Simulation summary

| Compound | Symmetry | System | Method | Remark | net magnetization [μB/atom] | measured |
|---|---|---|---|---|---|---|
| HfVS4 | P2/m | - | DFT (LDA) | - | 0.15 | - |
| tetrataenite (NiFe) | - | (110)-oriented surface, thickness t = 3.5 Å | DFT-PBEsol | - | 1.81 | - |
| CoFe | Cmmm | (010) surface, 6.0 Å film | DFT (LDA) | - | 2.14 | - |
| CrFe2(001) | Fmmm, orthorhombic | thickness t = 5.9 Å | DFT-PBEsol | not the ground state | 1.18 | - |
| L12 FeNi3 | Pm-3m | - | DFT-r2SCAN | - | 1.32 | saturation moment per atom = 1.2 μB (Cu3Au type, 0 K, ordered state) |
| Mn2Fe2Co(100) | C2/m, monoclinic | thickness t = 11.5 Å | WC | - | 2.07 | - |
| CrFe4 | C2/m, monoclinic | - | DFT-PBEsol | - | 1.58 | - |
| Heusler Ni2MnIn | - | - | DFT-PBEsol | - | 1.02 | saturation moment per atom = 1.1 μB (powder, ground-state spontaneous magnetisation) |
| beta-Co | - | - | AM05 | - | 1.60 | saturation moment per atom = 1.7 μB (close-packed cubic) |
| LiMnS2(11-20) | R-3m, rhombohedral | thickness t = 7.0 Å | DFT-PBE | not the ground state | 1.00 | - |
| VPt3Se8 | P-3m1, trigonal | two-dimensional crystal, 1-layer-thick film | DFT (LDA) | - | 0.08 | - |
| Ir2Ni | - | slab cut parallel to the (0001) plane, film thickness ~13 Å, {111}-oriented with respect to the parent cubic axes | LDA (VWN) | - | 0.00 | - |
| MnTiSe3 | R3m | - | rev-vdW-DF2 | not the ground state | 0.92 | - |
| ScMnNi2P2 | Pmc21 | (010) surface, 20.6 Å film | DFT-PBE | - | 0.53 | - |
| CuCrS2 | R3m, rhombohedral | - | PBEsol+U | - | 0.75 | - |
| Ni(311) | Fm-3m, cubic | thickness t = 8.3 Å | DFT-PBE | - | 0.67 | - |
| L10 MnGa | P4/mmm | (110) surface, 3.8 Å film | DFT-PBE | - | 1.70 | - |
| α-Fe(111) | - | thickness t = 4.0 Å | RPBE | - | 2.60 | - |
| VFeB2 | Amm2, orthorhombic | - | DFT-r2SCAN | - | 0.55 | - |
| CrNiTe2(010) | Imm2, orthorhombic | thickness t = 11.4 Å | DFT-PBE | - | 0.82 | - |
| Fe3MnPtNi(110) | P4mm, tetragonal | thickness t = 7.2 Å | DFT-PBEsol | doubtful | 1.47 | - |
| D03 Fe3Co(110) | - | thickness t = 4.0 Å | r2SCAN+rVV10 | - | 2.60 | - |
| TiVO4(100) | I-4m2, tetragonal | thickness t = 7.5 Å | DFT-PBE | - | 0.14 | - |
| NiPt | R-3m | (11-20) surface, 9.4 Å film | DFT (LDA) | - | 0.54 | - |
| NiAs-type CrSb(11-20) | P6_3/mmc, hexagonal | thickness t = 3.9 Å | DFT-PBEsol | - | 1.50 | - |
| Heusler MnAu2Al(110) | - | thickness t = 4.5 Å | PW91 | - | 1.15 | - |
| VMoCo2Si2 | P-4m2, tetragonal | - | DFT-PBE | - | 0.03 | - |
| FePd(11-20) | P-6m2, hexagonal | thickness t = 4.1 Å | DFT-PBE | - | 1.74 | - |
| Fe2Co | - | slab cut parallel to the (001) plane, slab thickness ca. 12 Å, Miller indices {110} in the underlying cubic lattice, Ru substitution at the outermost Fe positions | DFT-PBEsol | - | 1.52 | - |
| CuNi(110) | P4/mmm, tetragonal | thickness t = 5.3 Å | DFT-PBEsol | - | 0.32 | - |
| PtNi3 | - | slab cut parallel to the (111) plane, thickness of about 8 Å, with substitution of the outermost Pt by Mn | DFT-r2SCAN | - | 1.10 | - |
| CdCl2-type NiCl2 | R-3m, rhombohedral | two-dimensional crystal, 1-layer-thick film | LDA+U | - | 0.67 | - |